Simulation summary

LaNi (space group Cmcm); DFT-HSE06; calculated band gap 0.0 eV [expt.: band gap = 0 eV (a metal, no gap)]
Ag2SnSe3 (space group Cmc21), -1.5% biaxial strain in the (001) plane; PBE0; calculated smallest direct gap 1.342 eV
LaBiO4 (space group C2/c); SOGGA11 (remark: doubtful: it includes the strain energy of another functional's geometry); formation energy -1.6 eV/atom
monoclinic Rb2K2AgAuAs2 (space group Pm); PET-MAD-S 1.6 (machine-learned potential); shear modulus (Hill average) 8.92 GPa; Young's modulus (Hill average) 23.50 GPa; Poisson's ratio (Hill average) 0.316; longitudinal speed of sound in a polycrystal 2.666 km/s; transverse speed of sound in a polycrystal 1.382 km/s; elastic Debye temperature 146.2 K
trigonal intermetallic Fe3Ni2 (space group P-3m1); PET-OMat-S (machine-learned potential); volume 13 Å³/atom
rutile TaO2 (space group P4_2/mnm); DFT (LDA); calculated band gap 0.0 eV [expt.: TaO2 (P42/mnm): band gap = 0.3 eV (film, spectroscopic ellipsometry)]
orthorhombic intermetallic CaIrPb2 (space group Cmcm), under biaxial strain of +1% in the (001) plane; DFT-HSE06; volume 24 Å³/atom
monoclinic tin zinc oxide (Sn2ZnO3) (space group P2_1/m); vdW-DF-C09; hole mass (harmonic mean over directions) 0.822 m_e
tetragonal yttrium oxide (YO2) (space group I4_1/amd); TPSS (remark: doubtful: it includes the strain energy of another functional's geometry); energy relative to the C2/m structure 524.7 meV/atom
tetragonal SnPb4SeTe4 (space group I4/mmm); PET-MAD-S 1.6 (machine-learned potential); elastic constant C44 10.50 GPa; Poisson's ratio (Hill average) 0.278; longitudinal speed of sound in a polycrystal 2.991 km/s; transverse speed of sound in a polycrystal 1.658 km/s; elastic Debye temperature 170.2 K
GdY2Ag3In3 (space group Amm2); DFT-r2SCAN; magnetic moment 0.8 μB/atom
NbSe2 (space group P63mc), +1% uniaxial strain along [11-20], other dimensions held; r2SCAN+D3(BJ); calculated band gap 0.0 eV [expt.: unstrained NbSe2 (2H, P63/mmc): band gap = 0 eV (a metal, no gap)]